Calculated properties

GaB4P5 in Cm, -1.2% biaxial strain in the (001) plane
functional: DFT (PBEsol)
atomic volume: 13 Å^3/atom

KLaTi2O6 in I-42m
functional: MACE-MPA-0 (machine-learned potential)
atomic volume: 12 Å^3/atom

CeScSi-type GdTiGe, (001) in-plane biaxial strain of -3%
functional: DFT (PBEsol)
atomic volume: 20 Å^3/atom
measured: unstrained GdTiGe (I4/mmm): volume = 21.33 Å³/atom (diffraction)

zirconium germanate in I-4m2
functional: rigid-ion Morse (force field)
remark: doubtful: it relaxed to a cell whose proportions differ from the given one's by over 8%
C44: 60.75 GPa
Poisson's ratio from the Hill-averaged bulk and shear moduli: 0.331
speed of sound (longitudinal, polycrystalline): 7.996 km/s
polycrystalline shear wave velocity: 4.020 km/s
Debye temperature from elastic wave velocities: 581.1 K

ordered Cd0.5Zn0.5Ga2O4 in F-43m, under 20 GPa
functional: DFT (PBEsol)
calculated energy band gap: 2.5 eV

Li16Sb2N8O in R-3
functional: mBJ
calculated energy band gap: 3.7 eV

Ga2O3 in R-3, on the lattice of Al2O3
functional: SevenNet-0 (machine-learned potential)
B0: 289 GPa
measured: unstrained Ga2O3 (C2/m): bulk modulus = 182.6 GPa (single crystal, resonant ultrasound spectroscopy)

TiWCN in R3m
functional: DFT (PBEsol)
formation energy: -0.8 eV per atom

K5NiAs2 in P63/mmc
functional: DFT (PBE)
atomic volume: 34 Å^3/atom

ordered In0.5Al0.5P0.5Sb0.5 in Pmm2, -1.2% [001] uniaxial strain
functional: PBEsol+D3(BJ)
atomic volume: 26 Å^3/atom

ordered Ba0.5Sr0.5RuO3 in Amm2, (100) in-plane biaxial strain of +0.75%
functional: MACE-MPA-0 (machine-learned potential)
energy relative to the unstrained structure: 1.087 meV/atom
mean in-plane stress σ∥ (positive = tensile): 1.761 GPa

zinc-blende GaP in F-43m
functional: HSE06+D3(BJ)
calculated energy band gap: 2.3 eV
measured: band gap = 2.24 eV (p-type)

NaLiNi2O3 in P212121
functional: PBE+U
atomic volume: 12 Å^3/atom

sodium manganese dioxide in P-1, -0.5% [001] uniaxial strain
functional: DFT (PBE)
calculated energy band gap: 1.6 eV

magnesium titanate in C2/m
functional: DFT (PBEsol)
hole effective mass (harmonic mean over directions): 2.157 m_e

TaV4WC6 in P-6, (0001) in-plane biaxial strain of -0.8%
functional: r2SCAN meta-GGA
atomic volume: 10 Å^3/atom